First-principles data

Calculations on Al<sub>2</sub>CTe(11-20) (space group R3m, No. 160) (7.2-Å-thick slab) with HSE yield an ionization energy of 5.11 eV.
Calculations on CdScInO<sub>4</sub>(11-20) (space group R3m, No. 160) (3.5-Å-thick slab) with HSE06+D3(BJ) yield an ionization energy of 6.97 eV.
With GGA-PBE, we obtain for LiCuCl<sub>2</sub>(11-20) (space group P3m1, No. 156) (3.9-Å-thick slab) an ionization energy of 5.12 eV.
Calculations on BaPbSn<sub>2</sub>S<sub>4</sub>(010) (space group C2/m, No. 12) (8.4-Å-thick slab) with GGA-PBEsol yield an ionization energy of 4.04 eV.
Calculations on the (11-20) surface of Hg4ZnSe5 (space group R3m) (4.3 Å film) with GGA-PBE yield an ionization energy of 5.38 eV.
With PBE+D3, we obtain for K<sub>6</sub>Cl<sub>5</sub>Br(110) (space group P2/m, No. 10) (3.9-Å-thick slab) an ionization energy of 5.44 eV.
With HSE06@PBE, we obtain for layered hexagonal AlN(0001) (12.6-Å-thick slab) an ionization energy of 6.16 eV. When AlN (P63mc) is measured, the ionisation energy is 9.5 eV (air-exposed epitaxial film, unchanged after sputter and anneal, synchrotron ARUPS).
With GGA-PBE, we obtain for a 2D sheet of WSTe (space group R3m, No. 160) (2-layer-thick film) (remark: doubtful) an ionization energy of 5.70 eV.
With LDA, we obtain for ordered Cd<sub>0.5</sub>Zn<sub>0.5</sub>S(11-20) (space group R3m, No. 160) (3.9-Å-thick slab) an ionization energy of 6.27 eV.
Calculations on a 2D sheet of ordered MoTe<sub>1.5</sub>S<sub>0.5</sub> (space group Cm, No. 8) (2-layer-thick film) with r²SCAN (remark: doubtful) yield an ionization energy of 4.42 eV.
With r2SCAN+rVV10, we obtain for a sheet of Sb2SeTe2 (space group R3m) (1 layer) (remark: doubtful) an ionization energy of 5.02 eV.
With GGA-PBE, we obtain for a Pb-for-Ga substitution (Pb<sub>Ga</sub>) in a sheet of ordered Al<sub>0.5</sub>Ga<sub>0.5</sub>Cl<sub>3</sub> (substituted fraction x = 1/4) an ionization energy of 6.81 eV.
Calculations on a 2D sheet of BiSb<sub>5</sub>Te<sub>9</sub> (space group Cm, No. 8) (2-layer-thick film) with PBE+D3(BJ) yield an ionization energy of 4.69 eV.
With HSE, we obtain for a sheet of In3GaSe4 (space group Pm) (2 layers) (remark: doubtful) an ionization energy of 5.94 eV.
With r²SCAN, we obtain for the (100) surface of MgSb2O6 (space group P42/mnm) (7.1 Å film) an ionization energy of 8.56 eV.
With GGA-PBEsol, we obtain for the (0001) surface of beta-Si3N4 (space group P63/m) (4.4 Å film) an ionization energy of 5.89 eV.
Calculations on the (110) surface of Li2ClBr (space group P4/mmm) (10.7 Å film) with PBE+D3(BJ) yield an ionization energy of 6.88 eV.
With HSE06@PBE, we obtain for the (001) surface of α-cristobalite GeO2 (space group P41212) (9.0 Å film) an ionization energy of 9.39 eV.
With PBE+D4, we obtain for a (100) thin film of ordered In<sub>0.5</sub>Ga<sub>0.5</sub>As (t<sub>film</sub> ≈ 12 Å, surface ∥ parent {11-20}_hex, P replacing the outermost As) an ionization energy of 5.13 eV.
With LDA, we obtain for ScInO<sub>3</sub>(0001) (space group R-3, No. 148) (4.8-Å-thick slab) an ionization energy of 5.80 eV.
With LAK, we obtain for a 2D sheet of BiSbSe<sub>3</sub> an ionization energy of 5.80 eV.
Calculations on a 2D sheet of SnGeSb<sub>4</sub>Te<sub>8</sub> (space group C2/m, No. 12) (number of layers: 1) with LDA yield an ionization energy of 4.96 eV.
Calculations on the (010) surface of ZrSi3O8 (space group Cmmm) (9.5 Å film) with GGA-PBEsol yield an ionization energy of 6.68 eV.
Calculations on the (111) surface of Cu2O (space group Pn-3m) (7.3 Å film) with HSE yield an ionization energy of 5.73 eV. In experiments on it, the ionisation energy is 5.78 eV ((111) face, 90 K, 6 eV laser photoemission).
With LAK, we obtain for the (110) surface of zinc-blende GaSb (space group F-43m) (8.6 Å film) an ionization energy of 4.66 eV. In experiments on it, the ionisation energy is 4.79 eV (single crystal, (110) face, 1x1 surface).
Calculations on a 2D sheet of NaBiCl<sub>4</sub> (space group C2/m, No. 12) (2-layer-thick film) with PBE+D3(BJ) yield an ionization energy of 7.55 eV.
Calculations on ordered SnSe<sub>0.2</sub>Te<sub>0.8</sub>(11-20) (space group R-3m, No. 166) (4.4-Å-thick slab) with r²SCAN yield an ionization energy of 4.73 eV.
Calculations on a neutral Te vacancy in a sheet of MoSeTe (36-atom cell) with LDA (remark: doubtful) yield an ionization energy of 5.58 eV.
Calculations on MgHg<sub>2</sub>Te<sub>3</sub>(100) (space group I-4m2, No. 119) (9.2-Å-thick slab) with r²SCAN yield an ionization energy of 5.42 eV.
With LDA, we obtain for a sheet of PbSnO2 (space group P4/nmm) (1 layer) (remark: doubtful) an ionization energy of 5.99 eV.
With RPBE, we obtain for Sc<sub>2</sub>AlN<sub>3</sub>(001) (space group I4/mmm, No. 139) (6.5-Å-thick slab) an ionization energy of 2.62 eV.
Calculations on a 2D sheet of Cr<sub>4</sub>O<sub>4</sub>Br<sub>3</sub>Cl with PBE+U (remark: doubtful) yield an ionization energy of 6.15 eV.